DFT results

Within HSE06, a neutral Ga vacancy in AgCuGa2O4 (P-6m2) (32-atom cell) is found to have a calculated widest gap near the Fermi level of 0.745 eV, a calculated gap between filled and empty levels of 0.000 eV, a net spin moment of the cell of 3 μB and a largest spin moment on one atom of 0.307 μB.

Within PBEsol, the neutral point defect Ni(Co) in orthorhombic NiCoGe₂ (Pmn2₁, No. 31) (pure-element reservoirs, 32-atom supercell) (remark: doubtful: it includes the strain energy of another functional's geometry) is found to have a defect formation energy of -0.24 eV.

monoclinic AlScInYN₄ (P2/m, No. 10) was studied in PBE, where its volume equals 11.9 Å³ per atom.

Hf2Ti3MoN6 (Cm) was studied in PBEsol+SOC (remark: doubtful: it includes the strain energy of another functional's geometry), where its energy of formation equals -1.64 eV per atom.

Within r2SCAN+D3(BJ), the neutral point defect Pt(Hf) in monoclinic PtHfS₂Se₂ (Pm, No. 6) (supercell size: 24 atoms) is found to have a mean outward shift of the defect site's first shell of neighbours of -0.129 Å and a largest shift of a host atom of 0.256 Å.

The (100) face of tetragonal PtK₃O₂ (P4₂/mnm, No. 136) (6.3 Å thick layer) was studied in PBE, where its work function equals 2.40 eV.

The neutral point defect V(Ga) in trigonal AlGaCu₂O₄ (P-3m1, No. 164) (supercell size: 32 atoms) was studied in HSE06+D3(BJ), where its calculated widest gap near the Fermi level equals 1.492 eV, its calculated gap between filled and empty levels equals 0.000 eV, its net spin moment of the cell equals 3 μB and its largest spin moment on one atom equals 0.257 μB. As measured, undoped CuAl0.5Ga0.5O2 (alloy, R-3m) has a band gap of 2.84 eV (optical absorption).

Within vdW-DF-cx, tetragonal NbHfCP (P4/mmm, No. 123) is found to have a volume of 14.2 Å³ per atom.

The (11-20) face of hexagonal-diamond germanium (H-capped slab of thickness 4.0 Å) was studied in HSEsol, where its ionization potential equals 5.90 eV.

Within PBEsol, rhombohedral Ta₂AgLiO₆ (R3, No. 146) is found to have a calculated widest gap near the Fermi level of 2.274 eV and a calculated gap between filled and empty levels of 2.274 eV.

Within PBEsol, the neutral point defect C(Si) (site 2 of 2) in hexagonal PbSi₂C₃ (P6₃mc, No. 186) (supercell size: 36 atoms) is found to have a mean outward shift of the defect site's first shell of neighbours of -0.224 Å and a largest shift of a host atom of 0.280 Å.

The (001) face of monoclinic GeSi₂ (C2/m, No. 12) (H-capped slab of thickness 19.2 Å) was studied in PBE, where its ionization potential equals 4.47 eV.

The (010) face of monoclinic AlGa₃PAs₃ (Cm, No. 8) (9.9 Å thick layer) was studied in PBEsol, where its electron affinity equals 4.40 eV.

Within PBE, the neutral point defect Siᵢ in monoclinic Pt₂Pd₂GeSi₃ (Pm, No. 6) (supercell size: 32 atoms) is found to have a density of states within about 0.4 eV of the Fermi level of 0.289 states/eV per atom.

Within HSE06@PBE, the (11-20) face of trigonal Mg₂PCl (P3m1, No. 156) (7.9 Å thick layer) is found to have a calculated smallest direct gap of 2.290 eV.

Within WC, NaLiMn2S4 (Pmm2) (remark: not the ground state; doubtful) is found to have a density of states within about 0.4 eV of the Fermi level of 0.401 states/eV per atom and a spin polarisation near the Fermi level of 45.37 %.